Task: estimate the r2SCAN+D3(BJ) result for C24H20ClNO2Se2 (P-1).
Answer: V/N 10.8 Å³ per atom

Task: estimate the r2SCAN+D3(BJ) result for NbPt<sub>3</sub>S<sub>8</sub> (P-3m1) (+1.2% isotropic strain within the (0001) plane).
Answer: V/N 19.1 Å³ per atom

Q: What does SevenNet-l3i5 (machine-learned potential) give for SbInO<sub>3</sub> (Pnma)?
A: The V/N is 13.9 Å³ per atom.

Q: What does DFT-LDA give for D022 NbAl3 (I4/mmm)?
A: The V/N is 15.4 Å³ per atom.

Q: What does LAK give for CaB<sub>2</sub>O<sub>4</sub> (Cccm)?
A: The V/N is 9.7 Å³ per atom.
As measured, CaB2O4 (Pccn) has a volume of 10.35 Å³/atom (diffraction).

Task: estimate the GGA-PBEsol result for AlSiSb (P-3m1).
Answer: V/N 26.2 Å³ per atom

Task: estimate the LAK result for MnNi<sub>6</sub>Ga (P4/mmm) (-2.4% [001] uniaxial strain) (remark: doubtful).
Answer: V/N 11.7 Å³ per atom

Q: What does r²SCAN give for Pb<sub>2</sub>SnS<sub>3</sub> (I4/mmm)?
A: The V/N is 26.0 Å³ per atom.

Q: What does GGA-PBEsol give for Sc3InGa2N6 (Amm2)?
A: The V/N is 10.9 Å³ per atom.

Q: What does SevenNet-l3i5 (machine-learned potential) give for CoGaAl (P42/mmc)?
A: The V/N is 14.8 Å³ per atom.

Task: estimate the GGA-PBEsol result for BaZnCd<sub>6</sub> (P4/mmm) (+2% isotropic strain within the (110) plane).
Answer: V/N 25.1 Å³ per atom

Task: estimate the EAM (force field) result for C16 Al<sub>2</sub>Cu (-1.2% isotropic strain within the (100) plane).
Answer: V/N 14.5 Å³ per atom
In the lab, unstrained Al2Cu (I4/mcm) shows a volume of 14.96 Å³/atom (diffraction).

Task: estimate the HSE result for Cs4Mg2Cd2BiSb3 (Fmm2) (at 1.5 GPa).
Answer: V/N 34.9 Å³ per atom

Q: What does rVV10 give for Pb<sub>2</sub>Sb<sub>2</sub>S<sub>3</sub>Po<sub>2</sub> (P-3m1)?
A: The V/N is 30.2 Å³ per atom.

Q: What does GGA-PBEsol give for MgScSi<sub>6</sub> (P4/mmm)?
A: The V/N is 15.3 Å³ per atom.

Task: estimate the r²SCAN result for Ca<sub>2</sub>Pt<sub>4</sub>AgSb<sub>3</sub> (P-4m2).
Answer: V/N 22.0 Å³ per atom

Q: What does HSE give for W<sub>2</sub>CoPd<sub>2</sub>Si<sub>4</sub> (P3m1)?
A: The V/N is 14.9 Å³ per atom.

Task: estimate the PET-OMat-S (machine-learned potential) result for CSi7 (R-3m).
Answer: V/N 18.7 Å³ per atom

Task: estimate the GGA-PBEsol result for CoAlGe (Pnma).
Answer: V/N 14.1 Å³ per atom

Task: estimate the SevenNet-l3i5 (machine-learned potential) result for rock salt YSe.
Answer: V/N 24.2 Å³ per atom
Experimentally, it has a volume of 23.19 Å³/atom (diffraction).

Task: estimate the GGA-PBEsol result for IrPt (R-3m).
Answer: V/N 14.5 Å³ per atom

Q: What does GGA-PBEsol give for CrC<sub>2</sub> (P6/mmm) (remark: not the ground state)?
A: The V/N is 7.7 Å³ per atom.

Q: What does B3LYP give for MgHg<sub>2</sub>Se<sub>3</sub> (Cc)?
A: The V/N is 29.8 Å³ per atom.

Q: What does GGA-PBEsol give for ZnAl<sub>2</sub>O<sub>4</sub> spinel (+2.4% isotropic strain within the (111) plane)?
A: The V/N is 9.9 Å³ per atom.
In the lab, unstrained ZnAl2O4 (Fd-3m) shows a volume of 9.44 Å³/atom (diffraction).